Calculated properties

a (100)-oriented orthorhombic HfO₂ surface (space group No. 29) (slab thickness = 10.4 Å) was studied in r2SCAN, where its E_vac − E_CBM equals 2.85 eV. When HfO2 (phase not stated) is measured, the electron affinity is 2.5 eV. Within SCAN, a (11-20)-oriented alpha-Mg₃Bi₂ surface (space group No. 164) (slab thickness = 4.7 Å) is found to have an E_vac − E_CBM of 3.63 eV. Within optB88-vdW, a (001)-oriented orthorhombic Li₉Bi₂Sb surface (space group No. 71) (slab thickness = 14.0 Å) is found to have an E_vac − E_CBM of 3.29 eV. a (11-20)-oriented rhombohedral Li₂NbBiO₆ surface (space group No. 148) (slab thickness = 10.4 Å) was studied in PBEsol, where its E_vac − E_CBM equals 6.14 eV. A sheet of 3R-WS2 (space group R3m) (3 layers) was studied in HSE06@PBE (remark: doubtful), where its E_vac − E_CBM equals 3.64 eV. a (11-20)-oriented CuPt-ordered Ga₂PAs surface (slab thickness = 5.9 Å) was studied in LDA, where its E_vac − E_CBM equals 5.09 eV. A two-dimensional crystal of trigonal Ge₂Al₂S₅ (space group No. 164) (1L nanosheet) was studied in MS2, where its E_vac − E_CBM equals 5.35 eV. The (0001) surface of alpha-quartz GeO2 (space group P3221) (5.7 Å film) was studied in PBEsol, where its E_vac − E_CBM equals 6.22 eV. Within HSE06, a thin film exposing the (001) face of SrH₂ (thickness ~14 Å, Br replacing the outermost H atoms) is found to have an E_vac − E_CBM of 2.28 eV. A sheet of InS (space group P63/mmc) (2 layers) was studied in PBE+D3(BJ), where its E_vac − E_CBM equals 4.72 eV. A thin film exposing the (110) face of SnSeS (~8 Å thick ({100} of the parent cubic lattice), outermost S replaced by Te) was studied in r2SCAN, where its E_vac − E_CBM equals 4.90 eV. a (11-20)-oriented trigonal EuZn₂P₂ surface (space group No. 164) (slab thickness = 4.0 Å) was studied in PBEsol, where its E_vac − E_CBM equals 3.10 eV. Within rev-vdW-DF2, a two-dimensional crystal of alpha-SnSe (space group No. 62) (4L) is found to have an E_vac − E_CBM of 3.87 eV. Experimentally, SnSe (orthorhombic (GeS-type, Pnma)) has an electron affinity of 4.03 eV ((100) face, photoemission plus optical absorption). A two-dimensional crystal of 3R-MoSSe (1L nanosheet) was studied in HSE06 (remark: doubtful), where its E_vac − E_CBM equals 3.64 eV. The (11-20) surface of Cd2SeTe (space group P3m1) (6.7 Å film) was studied in r2SCAN, where its E_vac − E_CBM equals 3.76 eV. Within LAK, a (110)-oriented tetragonal RbNaF₂ surface (space group No. 123) (slab thickness = 13.2 Å) is found to have an E_vac − E_CBM of 0.73 eV. Within r²SCAN+D3(BJ), a two-dimensional crystal of hexagonal Ga₂SeS (space group No. 186) (4L) (remark: doubtful) is found to have an E_vac − E_CBM of 4.60 eV. A two-dimensional crystal of PbSnBr₄ was studied in HSEsol, where its E_vac − E_CBM equals 4.23 eV. Within PBE, a (001)-oriented orthorhombic SiGe surface (space group No. 62) (10.3-Å-thick slab passivated with hydrogen) is found to have an E_vac − E_CBM of 3.71 eV. a (11-20)-oriented rhombohedral InAlPAs surface (space group No. 160) (slab thickness = 10.2 Å) was studied in r2SCAN, where its E_vac − E_CBM equals 4.28 eV. The (110) surface of InGaAlP3 (space group C2221) (10.6 Å film) was studied in r2SCAN, where its E_vac − E_CBM equals 4.24 eV. Within PBEsol, a (11-20)-oriented rhombohedral InAlO₃ surface (space group No. 160) (slab thickness = 11.4 Å) is found to have an E_vac − E_CBM of 4.84 eV. Within LDA, a (110)-oriented cubic MgTe surface (space group No. 216) (slab thickness = 6.9 Å) is found to have an E_vac − E_CBM of 3.62 eV. Within PBE0, the (100) surface of YScInN3 (space group Imm2) (10.0 Å film) is found to have an E_vac − E_CBM of 3.14 eV.